## MoSe2 in P-6m2
DFT-LDA results
volume: 21.5 Å³ per atom

## Pb5Si3 in Pm
MACE-MPA-0 (machine-learned potential) results
bulk modulus: 44 GPa

## ordered Cd0.75Zn0.25S0.75Te0.25 in P3m1
hybrid DFT (HSE06) results
theoretical smallest direct gap: 0.638 eV

## FeTi2 in Cmcm
OFR2 results
theoretical band gap: 0.00 eV

## Ag2LiMg4 in R-3m, on the lattice of Mg4PdAg2
LDA (VWN) results
theoretical band gap: 0.00 eV

## CdTlFBr2 in P21/m
hybrid DFT (HSE06) results
theoretical band gap: 4.22 eV

## Cu2Pt5Pd in I4/mmm
DFT (r2SCAN) results
volume: 14.3 Å³ per atom

## ZnIrMo in P4mm
DFT (PBEsol) results
elastic constant C33: 254.2 GPa
elastic constant C44: 144.9 GPa
Drude plasma energy (mean over directions): 5.190 eV
Drude plasma energy (in the basal plane): 5.858 eV
Drude plasma energy (along c): 3.486 eV
resistivity times mean free path, ρλ (mean over directions): 11.92 10⁻¹⁶ Ω m²

## ZrSc7Bi4 in I-42m
r²SCAN+SOC results
density of states within about 0.4 eV of the Fermi level: 0.828 states/eV per atom

## MnSr2O3 in Immm, +0.5% uniaxial strain along [010]
DFT (r2SCAN) results
longest distance from O to its first shell of neighbours: 1.957 Å
mean transverse strain: -0.119 %

## ZnAgCuSiTe4 in I-4
PET-OMat-S (machine-learned potential) results
volume: 29.0 Å³ per atom

## t-ZrO2, +1% uniaxial strain along [100]
rigid-ion Morse (force field) results
remark: doubtful
energy relative to the unstrained cell: 1.153 meV/atom
uniaxial stress, positive in tension: 3.319 GPa

## Sn2Ge3Se6 in C2
DFT (r2SCAN) results
remark: without LO-TO splitting
top optical phonon: 195 cm⁻¹

## BN in F-43m, -0.5% uniaxial strain along [111]
non-SCC DFTB (tight binding) results
volume: 6.3 Å³ per atom
lab value: unstrained BN (F-43m): volume = 5.91 Å³/atom (diffraction)

## ordered SiTe1.5S0.5 in Cm
rVV10 results
mean electron mass: 0.46 electron masses

## Bi2SnPd in Cmmm
DFT (PBEsol) results
bulk modulus: 60 GPa

## AuAsS2 in Pm, on the lattice of AuPS2
PBE0 results
theoretical smallest direct gap: 2.020 eV

## LuPd2Si2 in I4/mmm
DFT (r2SCAN) results
resistivity at 300 K: 15.5 μΩ cm

## CuYC2 in Amm2
hybrid DFT (HSE06) results
theoretical band gap: 0.00 eV

## Y2O2Te in I4/mmm, on the lattice of La2O2Te
hybrid DFT (HSE06) results
theoretical smallest direct gap: 2.590 eV

## Cu3SbTe4 in I-42m
DFT (PBEsol) results
remark: without LO-TO splitting
top optical phonon: 187 cm⁻¹

## ScMoCr4 in F-43m
DFT (r2SCAN) results
lattice constant a: 6.890 Å
density: 7.084 g/cm³
mean distance to the nearest neighbour: 2.572 Å

## CdLi2Cl2Br2 in Cmmm, on the lattice of Li2MgCl2Br2
PBE0 results
theoretical band gap: 5.10 eV

## Nb2BSb in P63/mmc
DFT (PBEsol) results
energy of formation: -0.51 eV per atom

## AuPdRhZr in Pmmm, -1.6% uniaxial strain along [010]
SOGGA results
volume: 15.7 Å³ per atom

## CSi4 in I-4m2
hybrid DFT (HSE06) results
lowest optical phonon at the zone centre (negative if imaginary): 114.5 cm⁻¹

## BeNa2GeSe3S in P1, +1.5% biaxial strain in the (001) plane
PET-OMat-S (machine-learned potential) results
energy relative to the unstrained cell: 2.300 meV/atom
mean in-plane stress, positive in tension: 1.018 GPa

## SnHfO3 in R3m
PET-MAD-S 1.6+D3(BJ) (machine-learned potential) results
remark: without LO-TO splitting
top optical phonon: 596 cm⁻¹

## Zn3Cd2MgS6 in P3m1
DFT (r2SCAN) results
hole mass (harmonic mean over directions): 0.596 m_e

## Al2SiO in I-42d
AM05 results
density of states within about 0.2 eV of the Fermi level: 0.080 states/eV per atom

## ZrHf2Ca3N6 in C2/m
DFT (r2SCAN) results
energy of formation: -1.80 eV per atom

## HfZnN2 in P3m1, at 5 GPa
PBEsol on HSE06 bands with spin–orbit coupling results
electron mobility at 300 K (mean over directions): 25.29 cm²/(V s)
electron mobility at 300 K (in the basal plane): 31.59 cm²/(V s)
electron mobility at 300 K (along c): 12.70 cm²/(V s)
hole mobility at 300 K (mean over directions): 139.8 cm²/(V s)
hole mobility at 300 K (in the basal plane): 174.0 cm²/(V s)
hole mobility at 300 K (along c): 71.50 cm²/(V s)